Calculated properties

We ran DFT (r2SCAN) on BaGaLiPd in R3m (lattice parameters set to BaPdCuGa values) and found that its DOS within ~0.2 eV of E$_{F}$ is 0.725 states/eV per atom and its mean magnitude of the group velocity on the Fermi surface is 3.533 10⁵ m/s.
When Ba2LaNbO6 in R-3 is calculated with MN15, the calculated energy gap is 6.40 eV.
We ran DFT (PBEsol) on CrNbO$_{6}$Sr$_{2}$ in C2/m (P = 2 GPa) (remark: not the ground state) and found that its largest single-site spin moment (m$_{max}$) is 2.329 Bohr magnetons.
We ran hybrid DFT (HSE06) on KSbSe$_{2}$ in C2/c and found that its calculated energy gap is 1.89 eV.
When MnNi$_{4}$Sc in F-43m is calculated with DFT (r2SCAN), the E$_{f}$ is -0.39 eV atom⁻¹.
When AlMoPt$_{2}$ in P4/mmm is calculated with DFT (LDA), the lowest zone-center optical phonon frequency (negative if imaginary) is 88.12 cm⁻¹.
We ran r²SCAN+SOC on Hg$_{2}$S$_{4}$SeZn$_{3}$ in R3m and found that its calculated energy gap is 0.70 eV.
When Al$_{3}$As$_{3}$BiIn in P3m1 is calculated with LAK, the E$_{f}$ is -0.31 eV atom⁻¹.
When orthorhombic SiS2 in Ibam (-2.25% uniaxial strain along [010], other dimensions held) is calculated with HSE06+D3(BJ), the calculated E$_{g}$ (direct) is 4.205 eV.
We ran r²SCAN+rVV10 on Ba$_{2}$PbSiZn$_{2}$ in P-6m2 and found that its DOS within ~0.2 eV of E$_{F}$ is 0.278 states/eV per atom.
When GaLiSe$_{2}$ in I-42d is calculated with evGW0@r²SCAN, the calculated energy gap is 3.91 eV. In experiments on GaLiSe2 (I-42d), the band gap is 3.4 eV (powder, optical band gap).
When ordered In$_{0.5}$Al$_{0.5}$Ag$_{3}$ in P4/mmm is calculated with DFT (PBEsol), the E$_{f}$ is -0.07 eV atom⁻¹.
We ran SOGGA11 on IrNi$_{3}$Y$_{2}$ in R-3m (lattice parameters set to Sc$_{2}$IrNi$_{3}$ values) and found that its DOS within ~0.2 eV of E$_{F}$ is 0.906 states/eV per atom.
When Ag is calculated with MS-B86bl, the cell volume per atom is 17.2 Å^3/atom. In the lab, it shows a volume of 17.06 Å³/atom (diffraction).
We ran DFT (PBEsol) on FeNb$_{2}$NiSn$_{2}$ in I-42d and found that its lowest zone-center optical phonon frequency (negative if imaginary) is 96.00 cm⁻¹.
We ran hybrid DFT (HSE06) on Hf3Rh2Cu in P4/mmm and found that its E$_{f}$ is -0.70 eV atom⁻¹.
When BrPZn$_{2}$ in I-42d (uniaxial ε_[001] = -1.5%, ε$_{⊥}$ = 0) is calculated with DFT (PBEsol), the calculated E$_{g}$ (direct) is 1.792 eV.
When Rb2ZrCl6 in R-3 (+1.2% biaxial strain in the (11-20) plane) is calculated with HSE06+D3(BJ), the calculated E$_{g}$ (direct) is 4.874 eV, the strain energy E$_{s}$ is 0.798 meV/atom and the avg. in-plane stress (+ = tension) is 0.376 GPa.
We ran MS0 on Br$_{6}$K$_{2}$LaRb in R3 (remark: doubtful) and found that its harmonic mean of the directional hole effective masses is 8.609 m0.
When GaPt$_{6}$Zn in Cmmm is calculated with PET-OMat-S (machine-learned potential), the compression modulus is 202 GPa.
When ordered HgS$_{0.25}$Se$_{0.75}$ in R-3m is calculated with PET-OMat-S (machine-learned potential) (remark: without LO-TO splitting), the ω$_{max}$(Γ) is 154 cm⁻¹.
We ran DFT (PBEsol) on Mg$_{2}$NaP$_{2}$Rb in P4mm and found that its lowest zone-center optical phonon frequency (negative if imaginary) is 86.45 cm⁻¹.
We ran DFT (PBEsol) on Au$_{4}$Zn$_{3}$ in I4/mmm and found that its DOS within ~0.2 eV of E$_{F}$ is 0.293 states/eV per atom.
When B$_{2}$La$_{2}$O$_{4}$SSe in Cm is calculated with r²SCAN+D3(BJ) (remark: doubtful: it includes the strain energy of another functional's geometry), the E$_{f}$ is -2.77 eV atom⁻¹.